| formula | space group | system | method | cell volume per atom [A^3/atom] | lab value |
|---|---|---|---|---|---|
| ZrCu2Ga | #194 | - | r²SCAN | 15.1 | - |
| Ni2Ag2SnSb | #99 | - | r²SCAN | 17.0 | - |
| HfZr2Cu | #123 | - | HISS | 20.4 | - |
| Cs2KBr3 | #164 | - | r²SCAN | 44.3 | - |
| L12 Cu3Al | - | - | EAM (force field) | 13.3 | - |
| ZrNbRuC | P63mc | - | DFT-LDA | 13.9 | - |
| CuHg2GaTeS3 | P1 | - | HSE | 24.2 | - |
| ordered In0.5Al0.5P | #59 | - | DFT-LDA | 18.1 | - |
| GaAl3N3P | #38 | - | HSE | 12.7 | - |
| orthorhombic OsB2 | - | -1% biaxial strain in the (001) plane | GGA-PBEsol | 8.9 | unstrained OsB2 (Pmmn): volume = 9.14 Å³/atom (diffraction) |
| Fr2ZnF4 | #139 | - | SCAN+rVV10 | 19.2 | - |
| Y6Mg2AlIn3 | I4mm | - | HISS | 26.1 | - |
| GeSi2 | #141 | -2% uniaxial strain along [100] | PET-OMat-S (machine-learned potential) | 21.1 | - |
| PbS2 | #205 | - | GGA-PBEsol | 26.8 | - |
| ordered ZnS0.8Te0.2 | #156 | - | HSE12s | 21.7 | - |
| Cs2SrMnBr6 | #225 | - | HSE | 37.0 | - |